First-principles data

## W2Mo2S3Te5 in Pm, -2.4% biaxial strain in the (001) plane
rev-vdW-DF2 results
unit-cell edge length a: 5.720 Å
length of lattice vector b: 3.307 Å
unit-cell parameter c: 13.75 Å
mass density: 8.262 g/cm³
⟨d_NN⟩: 2.588 Å
minimum first-shell distance around Te: 2.694 Å

## SnO2 in P6222
DFT-r2SCAN results
volume: 22.8 Å3/atom
measured: SnO2 (P42/mnm): volume = 11.92 Å³/atom (diffraction)

## AgAl3 in Cmmm, +0.8% uniaxial strain along [010]
DFT-PBEsol results
longest Al–neighbour distance in the first coordination sphere: 2.875 Å

## TiMo3C4 in P3m1
DFT (LDA) results
mass density: 6.975 g/cm³
⟨d_NN⟩: 2.035 Å
unit-cell edge length a: 3.522 Å
unit-cell parameter c: 8.504 Å
average distance from the Mo site to its 4 nearest neighbors: 2.047 Å